{"formula": "rhombohedral Ga2Co4FeMn", "sg": "R-3m, no. 166", "xc": "r²SCAN", "volume [Å³ per atom]": 11.4}
{"formula": "tetragonal BeHg3Te4", "sg": "I-42m, no. 121", "xc": "r2SCAN+rVV10", "volume [Å³ per atom]": 31.0}
{"formula": "tetragonal Ga2ZnCuY", "sg": "I-4m2, no. 119", "xc": "r²SCAN", "volume [Å³ per atom]": 17.4}
{"formula": "Mg4Zn3Ga4", "sg": "P2/m", "xc": "r²SCAN", "volume [Å³ per atom]": 17.8}
{"formula": "V2MoB4", "sg": "Immm", "xc": "r²SCAN", "volume [Å³ per atom]": 8.8}
{"formula": "monoclinic Hg3AgAs2Cl3", "sg": "C2/c, no. 15", "xc": "r2SCAN+rVV10", "volume [Å³ per atom]": 25.6, "experimental value": "volume = 25.30 Å³/atom (diffraction)"}
{"formula": "rhombohedral CrInTe2", "sg": "R-3m, no. 166", "xc": "r2SCAN+rVV10", "volume [Å³ per atom]": 26.7}
{"formula": "orthorhombic SnAuLa2", "sg": "Amm2, no. 38", "xc": "r²SCAN", "volume [Å³ per atom]": 30.4}
{"formula": "monoclinic BiHo2Na3O6", "sg": "C2/m, no. 12", "xc": "r²SCAN", "volume [Å³ per atom]": 14.0}
{"formula": "cubic Rh4ScSr", "sg": "F-43m, no. 216", "xc": "r²SCAN", "volume [Å³ per atom]": 17.5}
{"formula": "rhombohedral Nb3In2S6", "sg": "R32, no. 155", "xc": "r2SCAN+rVV10", "volume [Å³ per atom]": 21.5}
{"formula": "monoclinic Sn2La4O", "sg": "P21/m, no. 11", "xc": "r²SCAN", "volume [Å³ per atom]": 30.5}